Calculated properties

## trigonal PtSn₂Te₆ (P-3m1)
rev-vdW-DF2 results
cell volume per atom: 30.3 Å3/atom

## rhombohedral Be₄NaAs₃ (R-3m)
PET-OMat-S (machine-learned potential) results
cell volume per atom: 16.2 Å3/atom

## AgAuZnCl4 (I-4)
PBEsol results
cell volume per atom: 26.2 Å3/atom

## cubic ScLiRb₂Cl₆ (Fm-3m)
r2SCAN results
cell volume per atom: 25.6 Å3/atom

## trigonal AlSiP (P3m1), biaxial ε_∥ = -1.5%, (0001) plane
PBEsol results
cell volume per atom: 20.0 Å3/atom

## monoclinic InGe₂ (C2/m)
PBEsol results
cell volume per atom: 20.7 Å3/atom

## trigonal ZrHf₂S₄Te₂ (P3m1)
optB88-vdW results
cell volume per atom: 25.1 Å3/atom

## hexagonal Ni₂VIn₃Se₆ (P-62m)
MACE-MPA-0 (machine-learned potential) results
cell volume per atom: 22.3 Å3/atom

## monoclinic ZnIrSr₂ (Cm)
HISS results
cell volume per atom: 33.1 Å3/atom

## rhombohedral RhKF₆ (R-3), at 15 GPa
r2SCAN results
cell volume per atom: 10.9 Å3/atom

## rhombohedral Cu₃AsSe₃S (R3m), at 4 GPa
PBEsol results
cell volume per atom: 19.2 Å3/atom

## orthorhombic ZnBaTe₂O₇ (Ama2)
PBEsol results
cell volume per atom: 14.1 Å3/atom
experiment: volume 14.12 Å³/atom (296 K, diffraction)

## rhombohedral InCdCaNaBr₆ (R3)
optPBE-vdW results
cell volume per atom: 32.8 Å3/atom

## orthorhombic AuK₂Br₂Cl₂ (Cmmm), biaxial ε_∥ = -0.5%, (001) plane
PET-OMAD-S (machine-learned potential) results
cell volume per atom: 30.2 Å3/atom

## orthorhombic ZnPd₂CaSr (Imm2)
r2SCAN results
cell volume per atom: 22.6 Å3/atom

## hexagonal SnV₃C₂ (P6₃/mmc)
HSE06 results
cell volume per atom: 11.5 Å3/atom